Calculated properties

RbAgO2 (C2/c), N substitutional on O (NO), 1 in 16
functional: HSE06
calculated largest gap near EF: 2.940 eV
calculated ε(lowest unoccupied) − ε(highest occupied): 2.940 eV
total magnetic moment per cell: 1 μB
highest spin magnetic moment among all atomic sites: 0.839 μB

MgScAlO4 (Imma), neutral Sc vacancy, 28-atom cell
functional: HSE06
calculated largest gap near EF: 3.378 eV
calculated ε(lowest unoccupied) − ε(highest occupied): 0.000 eV
total magnetic moment per cell: 3 μB
highest spin magnetic moment among all atomic sites: 0.680 μB

NaTl3Br4 (Cmmm), Te substituting for Br (next to 2 Na and 4 Tl), 25% Te
functional: TASK
calculated largest gap near EF: 2.749 eV
calculated ε(lowest unoccupied) − ε(highest occupied): 0.000 eV

PbZn3S4 (P-43m), Bi substitutional on Pb (BiPb), 1 in 4
functional: LDA
calculated largest gap near EF: 0.559 eV
calculated ε(lowest unoccupied) − ε(highest occupied): 0.000 eV

NaAu3TiTe4 (P-43m), neutral Na-on-Au antisite, 36-atom cell
functional: rev-vdW-DF2
calculated largest gap near EF: 0.677 eV
calculated ε(lowest unoccupied) − ε(highest occupied): 0.677 eV

Sb2Se2Te (R3m), Si substitutional on Te (SiTe), 14.3% Si
functional: HSE06+D3(BJ)
calculated largest gap near EF: 0.339 eV
calculated ε(lowest unoccupied) − ε(highest occupied): 0.265 eV

RbLiAg2Br4 (I222)
functional: HSE06
calculated largest gap near EF: 2.743 eV
calculated ε(lowest unoccupied) − ε(highest occupied): 2.743 eV

C6NH6Br3 (P21/m), neutral H vacancy (site 3 of 5), 32-atom cell
functional: rev-vdW-DF2
remark: doubtful
calculated largest gap near EF: 1.778 eV

SnGe8Si3 (P1), Al substituting for Ge (site 6 of 8), 1 in 16
functional: HSE06
calculated largest gap near EF: 0.389 eV
calculated ε(lowest unoccupied) − ε(highest occupied): 0.000 eV

YSc3In2N6 (P3m1), neutral Y on the In site (YIn) (site 1 of 2), 48-atom cell
functional: DSH
calculated largest gap near EF: 1.810 eV
calculated ε(lowest unoccupied) − ε(highest occupied): 1.810 eV

InGaAsSb (P-4m2), P substitutional on As (PAs) (next to 4 Ga), 1 in 8
functional: HSE06
calculated largest gap near EF: 0.268 eV
calculated ε(lowest unoccupied) − ε(highest occupied): 0.268 eV

KH2PO4 (Fdd2), Si substituting for P, 1 in 4
functional: LDA
calculated largest gap near EF: 4.762 eV
calculated ε(lowest unoccupied) − ε(highest occupied): 0.171 eV
measured: undoped KH2PO4 (I-42d): band gap = 6.95 eV (298 K)

InGa3N4 (Pmm2), C substituting for N (next to 2 Ga and 2 In), 1 in 16
functional: LDA
remark: doubtful: the moment doesn't fit the electron count, so bands are partly filled on this k-mesh
calculated largest gap near EF: 0.371 eV
calculated ε(lowest unoccupied) − ε(highest occupied): 0.000 eV
measured: In0.25Ga0.75N (alloy, wurtzite, P63mc): band gap = 2.71 eV (film, spectroscopic ellipsometry)

CaGeO3 perovskite (Pnma), Ni substituting for Ge, 1 in 8
functional: HSE06
calculated largest gap near EF: 2.702 eV
calculated ε(lowest unoccupied) − ε(highest occupied): 2.702 eV

YHBrI (R3m)
functional: DD-r2SCANH
calculated largest gap near EF: 4.713 eV
calculated ε(lowest unoccupied) − ε(highest occupied): 4.713 eV

SiC2N4 (Pn-3m)
functional: r2SCAN+D3(BJ)-ATM
calculated largest gap near EF: 4.829 eV
calculated ε(lowest unoccupied) − ε(highest occupied): 4.829 eV

PbGe2Br6 (R-3m)
functional: r2SCAN+rVV10
calculated largest gap near EF: 2.335 eV
calculated ε(lowest unoccupied) − ε(highest occupied): 2.335 eV

Ba2Lu2O5 (Ima2), neutral O vacancy (VO) (site 3 of 3), 36-atom cell
functional: HSE06
calculated largest gap near EF: 2.481 eV
calculated ε(lowest unoccupied) − ε(highest occupied): 1.390 eV

In2PAs (P3m1), neutral As vacancy (site 1 of 4), 48-atom cell
functional: DSH
remark: doubtful
calculated largest gap near EF: 0.324 eV
total magnetic moment per cell: 1 μB

Y2Sc4InN7 (R-3m), Cd substitutional on Sc (CdSc) (site 2 of 2), 1 in 12
functional: r2SCAN+D3(BJ)-ATM
calculated largest gap near EF: 1.136 eV
calculated ε(lowest unoccupied) − ε(highest occupied): 0.000 eV

ordered Mg0.75Zn0.25O (Cm)
functional: DD-PBE0
calculated largest gap near EF: 5.764 eV
calculated ε(lowest unoccupied) − ε(highest occupied): 5.764 eV

ScAgCr2O8 (I-4m2)
functional: HSE06
calculated largest gap near EF: 1.765 eV
calculated ε(lowest unoccupied) − ε(highest occupied): 1.765 eV

NaBaIrH6 (F-43m), neutral Ba vacancy, 72-atom cell
functional: r2SCAN
calculated largest gap near EF: 3.148 eV
calculated ε(lowest unoccupied) − ε(highest occupied): 0.000 eV

Cd3Se2Te (P31m), Sb substituting for Cd (next to 4 Se), 1 in 18
functional: PBEsol+D3
remark: doubtful: the moment doesn't fit the electron count, so bands are partly filled on this k-mesh
calculated largest gap near EF: 0.698 eV
calculated ε(lowest unoccupied) − ε(highest occupied): 0.000 eV